Task: estimate the r2SCAN result for SnSi5C6 (Pmm2).
Answer: calculated maximum bandgap in the neighbourhood of the Fermi energy 1.169 eV and calculated E_gap (HOMO-LUMO) 1.169 eV

Task: estimate the HSE06 result for Pt substituting for Si in akimotoite (MgSiO3) (R-3) (1 in 8).
Answer: calculated maximum bandgap in the neighbourhood of the Fermi energy 5.412 eV and calculated E_gap (HOMO-LUMO) 5.412 eV
Measurements on undoped MgSiO3 (enstatite, Pbca) find a band gap of 8.8 eV (300 K, normal-incidence specular reflectance).

Task: estimate the HSE06 result for Al_In^{×} in AlInN4Sc2 (Cmmm) (48-atom cell).
Answer: calculated maximum bandgap in the neighbourhood of the Fermi energy 2.046 eV and calculated E_gap (HOMO-LUMO) 2.046 eV

Q: What does DD-PBE0 give for ordered Mg0.5Zn0.5O (P63mc)?
A: The calculated maximum bandgap in the neighbourhood of the Fermi energy is 4.515 eV and the calculated E_gap (HOMO-LUMO) is 4.515 eV.
Experiment gives Mg0.5Zn0.5O (alloy) a band gap of 4.5 eV (film, metastable solid solution).

Q: What does r2SCAN+D3(BJ) give for V_In^{×} in ordered In0.8Ga0.2As (I-4) (40-atom cell)?
A: The calculated maximum bandgap in the neighbourhood of the Fermi energy is 0.373 eV and the calculated E_gap (HOMO-LUMO) is 0.000 eV.
Experimentally, In0.8Ga0.2As (alloy, zinc blende, F-43m) has a band gap of 0.56 eV (film, 77 K, photoluminescence).

Q: What does PBEsol give for Ga_Ni in CaF6NiRb2 (Fm-3m) (1 in 4)?
A: The calculated maximum bandgap in the neighbourhood of the Fermi energy is 1.358 eV and the calculated E_gap (HOMO-LUMO) is 0.000 eV.

Q: What does vdW-DF-cx give for V_S^{×} (site 4 of 4) in Mg2S4SeZn3 (Cm) (30-atom cell)?
A: The calculated maximum bandgap in the neighbourhood of the Fermi energy is 1.942 eV and the calculated E_gap (HOMO-LUMO) is 1.942 eV.

Q: What does r2SCAN+D3(BJ)-ATM give for Zr_Sc (site 3 of 3) in ordered Sc0.75In0.25N (Cmmm) (1 in 12)?
A: The calculated maximum bandgap in the neighbourhood of the Fermi energy is 1.024 eV and the calculated E_gap (HOMO-LUMO) is 0.000 eV.